| Compound | Space group | Case | Method | Remark | Result | experimental value |
|---|---|---|---|---|---|---|
| CdIrAlSn | Cmc21 | - | PET-MAD-S 1.6 (machine-learned potential) | - | bulk modulus B 103 GPa | - |
| Ge2BiGaTe5 | R3m | - | LDA | - | bulk modulus B 40 GPa | - |
| Zr4Bi3 | I-43d | neutral missing Zr atom (V_Zr), 28-atom simulation cell | PBEsol | - | density of electronic states g(E) within roughly 0.4 eV on either side of the Fermi level 0.770 states/eV per atom | - |
| Ti5Rh4Pt | P4/mmm | (101) surface plane, 5.7 Å slab | r2SCAN+SOC | - | density of electronic states g(E) within roughly 0.2 eV on either side of the Fermi level 1.113 states/eV per atom | - |
| CoNi3 | R-3m | (11-20) surface plane, 4.9 Å slab | PBEsol | - | total magnetic moment per atom 0.97 μB/atom | - |
| Pt3Te8 | R-3 | - | MACE-MPA-0 (machine-learned potential) | - | mean atomic volume 26.4 A^3/atom | - |
| GeSi2C2Sn | P63mc | As dopant on a Sn site (As_Sn), 1 of 8 replaced | N12 | doubtful: it includes the strain energy of another functional's geometry | ΔE_sub 1.19 eV | - |
| Sn5Ge7Si4 | P3m1 | Sb substituting for Sn (next to 3 Si and 1 Sn), 1 in 15 | r2SCAN+rVV10 | - | computed highest occupied to lowest unoccupied eigenvalue gap 0.000 eV | - |
| ScCo4Zn | F-43m | Mg dopant on a Zn site (Mg_Zn), 1 of 4 replaced | PBEsol | - | density of electronic states g(E) within roughly 0.4 eV on either side of the Fermi level 1.156 states/eV per atom; spin polarization around the Fermi energy -53.07 %; net spin magnetization integrated over the cell 17.18 μB; largest on-site spin moment 1.225 μB | - |
| τ-MnAl | - | Zr dopant on an Al site (Zr_Al), 1 of 16 replaced | r²SCAN | - | cell parameter a 2.765 Å; c-axis length 3.569 Å; doped-site bond distance d_avg, averaged over the 12 nearest neighbours 2.744 Å; per-atom volume change ΔV/V_0 1.793 % | - |
| YFeB | P4/nmm | neutral missing B atom (V_B), 24-atom simulation cell | PBEsol | - | density of electronic states g(E) within roughly 0.4 eV on either side of the Fermi level 0.968 states/eV per atom; spin polarization around the Fermi energy -15.37 %; net spin magnetization integrated over the cell 6.82 μB; largest on-site spin moment 1.427 μB | - |
| L12 FePt3 | - | Sc dopant on a Fe site (Sc_Fe), 1 of 8 replaced | PBEsol+DMFT | not the ground state | largest paramagnetic-state d-shell local moment at long times 2.939 μB; instantaneous d-shell moment (maximum over sites) 3.069 μB | - |
| Sc2Se3 | R-3m | freestanding sheet, 3 ML | rVV10 | - | electron affinity (EA) 5.04 eV | - |
| Fe5Zn | Cmmm | (010) surface, 5.9 Å film | MACE-MPA-0 (machine-learned potential) | - | E_surf 2.51 J m-2 | - |
| Zr4GeSi | P4/mcc | - | LDA | - | density of electronic states g(E) within roughly 0.4 eV on either side of the Fermi level 0.595 states/eV per atom | - |
| Ruddlesden-Popper Sr2TiO4 | I4/mmm | Pb dopant on a Ti site (Pb_Ti), 1 of 5 replaced | HSE06 | - | computed largest eigenvalue gap in the neighborhood of the Fermi level 4.046 eV; computed highest occupied to lowest unoccupied eigenvalue gap 4.046 eV | undoped Sr2TiO4 (I4/mmm): band gap = 3.52 eV (powder, 295 K, diffuse reflectance) |